crystal  space group  system  measured  method  remark  result
Al₃Cu₄W (1 1 0)  P4/mmm, tetragonal  thickness t = 3.9 Å  -  HSEsol  -  calculated band gap 0.00 eV
Nb2Pd  I4/mcm  (100) surface, 9.5 Å film  -  DFT (PBEsol)  -  vacuum work function 4.29 eV
Y2O2BrI  P4mm  sheet, 1 layer  -  DFT-LDA  -  hole effective mass (harmonic mean over directions) 0.464 m_e
Ga₅In₄Zn  P1, triclinic  cadmium dopant on a gallium site (Cd_Ga) (site 1 of 5), on 1 of 15 sublattice sites  -  r2SCAN meta-GGA  -  energy of substitution 0.19 eV
Hf₂Eu₂O₇  Fd3̄m, cubic  sulfur dopant on an oxygen site (S_O) (next to 4 Eu), on 1 of 28 sublattice sites  -  OFR2  -  density of electronic states g(E) within roughly 0.4 eV on either side of the Fermi level 0.486 states/eV per atom; spin polarization near EF 99.07 %; net μ_spin per cell 48 μB; highest spin magnetic moment among all atomic sites 5.874 μB
CoTiSi  P6̄2m, hexagonal  iron dopant on a cobalt site (Fe_Co), on 1 of 9 sublattice sites  -  DFT (PBEsol)  -  density of electronic states g(E) within roughly 0.4 eV on either side of the Fermi level 0.695 states/eV per atom
AlGa₂Sc₂  P4/mbm, tetragonal  -  -  MS-B86bl  -  density of electronic states g(E) within roughly 0.4 eV on either side of the Fermi level 0.474 states/eV per atom
Ga₂CrNb₆  P31m, trigonal  cadmium dopant on a gallium site (Cd_Ga), on 1 of 6 sublattice sites  -  PET-MAD-S 1.6 (machine-learned potential)  -  energy of substitution 2.10 eV
Li₂Sb  P31c, trigonal  copper dopant on a lithium site (Cu_Li) (13-fold site), on 1 of 36 sublattice sites  -  DFT (PBEsol)  doubtful  energy of substitution 1.29 eV
LuF₃  Pm3̄m, cubic  neutral lutetium interstitial (Luᵢ), supercell of 32 atoms  -  r2SCAN meta-GGA  doubtful: the result may have an error that comes from the set-up or the analysis  highest spin magnetic moment among all atomic sites 0.123 μB
Al₅Fe₃ (1 1 0)  P4/mmm, tetragonal  thickness t = 10.4 Å  -  MEAM (force field)  -  surface energy γ 1.17 J m-2
InPd₃  P6₃/mmc, hexagonal  -  InPd3 (I4/mmm): formation enthalpy = -212.6 kJ/mol (powder, 320 K, liquid-tin solution calorimetry)  r2SCAN meta-GGA  -  formation enthalpy -0.48 eV/atom
Ga₃AlS₄F₄  P3m1, trigonal  -  -  rVV10  -  cell volume per atom 19.6 A^3/atom
Ag₂SiSe₃ (0 1 0)  P2₁/c, monoclinic  thickness t = 3.4 Å  -  r2SCAN meta-GGA  -  surface energy γ 0.26 J m-2
CeLi₃Sb₂  P3̄m1, trigonal  -  -  DFT (PBEsol)  -  cell volume per atom 21.5 A^3/atom
CsFeCl4  Pnma  neutral Li interstitial, 24-atom cell, from the pure elements  -  WC  doubtful: it includes the strain energy of another functional's geometry  formation energy E_f -2.28 eV
Hf6ReW2Pt3  Cmmm  -  -  HSE06 hybrid DFT  -  density of electronic states g(E) within roughly 0.4 eV on either side of the Fermi level 0.471 states/eV per atom; Hf₂RePt–Hf₂WPt mixing energy (P4/mmm endmembers as reference) 5.047 meV/atom
IrMo (1 1 0)  P4/mmm, tetragonal  thickness t = 7.7 Å  -  HSE06 hybrid DFT  doubtful: it includes the strain energy of another functional's geometry  surface energy γ 3.55 J m-2
Zn₂SiO₄-V  -  lead dopant on a zinc site (Pb_Zn) (site 3 of 3), on 1 of 8 sublattice sites  -  r2SCAN meta-GGA  -  energy of substitution 2.85 eV
GaMg₈  I4/mmm, tetragonal  -  -  MACE-MPA-0 (machine-learned potential)  -  bulk modulus B0 37 GPa
Cd₄MgS₅  R3m, rhombohedral  -  -  r2SCAN meta-GGA  -  formation enthalpy -0.96 eV/atom
HfMg₁₄Ca  P6̄m2, hexagonal  neutral magnesium vacancy defect (Vac_Mg) (next to 2 Hf and 10 Mg), vs. pure elements, 32 atoms/cell  -  PET-MAD-S 1.6 (machine-learned potential)  -  formation energy E_f 1.43 eV
rhombohedral AlLaO₃  R3̄c, rhombohedral  nickel dopant on an aluminum site (Ni_Al), dopant: Ni, 12.5%  -  r2SCAN meta-GGA  -  net μ_spin per cell 1 μB; highest spin magnetic moment among all atomic sites 0.990 μB
Ca4PdO6  R-3c  La substituting for Ca (6-fold site), 1 in 16  -  HSE06 hybrid DFT  -  calculated largest energy gap near the Fermi level 2.142 eV; calculated ε(lowest unoccupied) − ε(highest occupied) 0.445 eV; net μ_spin per cell 1 μB; highest spin magnetic moment among all atomic sites 0.268 μB